Formula; Space group; Functional; B0 [GPa]; experiment
Co2FeGe; No. 123; r2SCAN meta-GGA; 198; -
Y3RhPtIn3Ge; P-6; r2SCAN meta-GGA; 99; -
FeCH3PO3·H2O; No. 4; r²SCAN+rVV10; 24; -
zircon-type O4PTb; -; r2SCAN meta-GGA; 154; -
CaCoIrP2; No. 119; r2SCAN meta-GGA; 118; -
AgOTeY; No. 129; r2SCAN meta-GGA; 77; -
BaO6RhRu; No. 149; r2SCAN meta-GGA; 96; -
Ag4Al5; No. 2; r2SCAN meta-GGA; 99; -
MgZrZn11; C2/m; r2SCAN meta-GGA; 95; -
Nb4AgAu5; P4/mmm; r2SCAN meta-GGA; 173; -
Pr4S12Si3; No. 161; r2SCAN meta-GGA; 59; -
Nb2MoGa2; P4/mbm; r2SCAN meta-GGA; 192; -
KMnP; P4/nmm; r2SCAN meta-GGA; 31; -
Au4Ba3Pt2; No. 12; r2SCAN meta-GGA; 60; -
RuTi3; No. 71; r2SCAN meta-GGA; 156; -
FePd5; No. 65; r2SCAN meta-GGA; 185; -
AlCr2V2; No. 166; r2SCAN meta-GGA; 99; -
BiGa2Y; No. 123; r2SCAN meta-GGA; 62; -
GaSi2Y2; No. 127; r2SCAN meta-GGA; 78; -
perovskite CeO3Sr; -; r2SCAN meta-GGA; 123; bulk modulus = 110.1 GPa (orthorhombic perovskite (Pbnm), powder, equation of state)
La3CuZn3; Imm2; r2SCAN meta-GGA; 46; -
Ir3PtZr4; No. 6; r2SCAN meta-GGA; 174; -
Co6Ti5V; No. 71; r2SCAN meta-GGA; 167; -
Eu2IP; No. 166; r²SCAN+rVV10; 36; -